First-principles data

crystal & space group & system & method & remark & result & measured \\
\hline
Ga3Cu12Ge & Fmm2, No. 42 & (100)-plane biaxial strain: +1% & AM05 & - & average DOS within approximately ±0.4 eV of the Fermi level 0.299 states/eV per atom & - \\
Cu3SrO4 & Cmmm, No. 65 & - & MACE-MPA-0 (machine-learned potential) & - & GH 32.18 GPa; VRH Young's modulus 84.31 GPa; Poisson's ratio (Hill) 0.310; polycrystalline longitudinal sound velocity 4.772 km/s; polycrystalline transverse sound velocity 2.504 km/s; Debye temperature from elastic wave velocities 347.2 K & - \\
EuGe3 & P63/mmc & - & PET-OMat-S (machine-learned potential) & - & E_f -0.38 eV per atom & - \\
La5As4Bi & I4/mmm, No. 139 & ε_[110] = -3%, uniaxial & r²SCAN & - & average lateral strain 0.406 % & - \\
ZnCu3S4 & P-43m & - & vdW-DF3-opt1 & - & mean atomic volume 17.5 A^3/atom & - \\
CoRhMnGe & F-43m, No. 216 & - & r²SCAN & - & Debye temperature from elastic wave velocities 417.5 K & - \\
MnCu4Al5 & P4/mmm & on the lattice of MnCu4Zn5 & MS-PBEl & - & net magnetization 0.26 Bohr magnetons per atom & - \\
RuSr3O6 & C2/m, No. 12 & - & DFT-LDA & - & theoretical band gap Eg 0.00 eV & - \\
Zr3O & P6322, No. 182 & (11-20)-plane biaxial strain: +1.5% & r²SCAN & - & lattice parameter c 5.275 angstrom; density ρ 6.598 g/cm³; mean NN distance 2.268 angstrom; shortest bond length from Zr to its first coordination sphere 2.258 angstrom; maximum distance from Zr to its first-shell neighbors 2.297 angstrom; out-of-plane strain ε⊥ for the (11-20) orientation -1.577 % & Zr3O (P6322): a = 5.617, c = 5.185 Å (powder, doped, neutron diffraction) \\
MgAg2I4 & Cmmm, No. 65 & - & r²SCAN & doubtful & hole conductivity effective mass (directional harmonic mean) 0.442 m₀ & - \\
AsS2 & C2/m, No. 12 & ε_[010] = +1%, uniaxial & rev-vdW-DF2 & doubtful: the cell may not be fully relaxed & mean atomic volume 22.9 A^3/atom & - \\
wolframite-type gallium orthotantalate & - & (001)-plane biaxial strain: +1% & HSE & doubtful & hole conductivity effective mass (directional harmonic mean) 1.322 m₀ & - \\
HfZr6N7 & R-3m & at 6 GPa & GGA-PBEsol & - & mean atomic volume 11.5 A^3/atom & - \\
TiAg2MgSe4 & I-4, No. 82 & - & r²SCAN & - & hole conductivity effective mass (directional harmonic mean) 1.000 m₀; GH 10.85 GPa; VRH Young's modulus 30.43 GPa; second-order elastic constant C11 63.75 GPa; second-order elastic constant C12 46.24 GPa & - \\
CrTiN & P4/nmm, No. 129 & - & AM05 & doubtful: it includes the strain energy of another functional's geometry & E_f -1.33 eV per atom & - \\
AgOsTaO6 & P312, No. 149 & (0001) in-plane biaxial strain of +2%, no out-of-plane cell relaxation & DFT-LDA & - & net magnetization 0.07 Bohr magnetons per atom & - \\
CSi5 & P-3m1, No. 164 & - & r²SCAN & - & mean atomic volume 17.9 A^3/atom & - \\
AlZr2O & P63/mmc, No. 194 & - & MACE-MPA-0 (machine-learned potential) & doubtful: it relaxed to a cell whose proportions differ from the given one's by over 8% & E_f -1.38 eV per atom & - \\
AlPtMg2 & P63/mmc, No. 194 & - & TPSS & - & mean atomic volume 17.9 A^3/atom & - \\
Ru3Co2Sc6 & Immm, No. 71 & - & SevenNet-l3i5 (machine-learned potential) & without LO-TO splitting & highest phonon wavenumber at q = 0 (without LO–TO splitting) 251 cm^-1 & - \\
VW3S4Te4 & P3m1 & - & rVV10 & - & average DOS within approximately ±0.4 eV of the Fermi level 0.498 states/eV per atom; spin polarisation near the Fermi level -0.50 % & - \\
B2 MnNi & - & ε_[001] = +1%, uniaxial & r²SCAN & - & mean atomic volume 12.5 A^3/atom & unstrained MnNi (Pm-3m): volume 13.23 Å³/atom (diffraction) \\
MoLa6O12 & R-3, No. 148 & - & GGA-PBEsol & - & E_f -3.24 eV per atom & - \\
Zn4La & Cmcm, No. 63 & - & r²SCAN & - & maximum distance from Zn to its first-shell neighbors 3.018 angstrom & - \\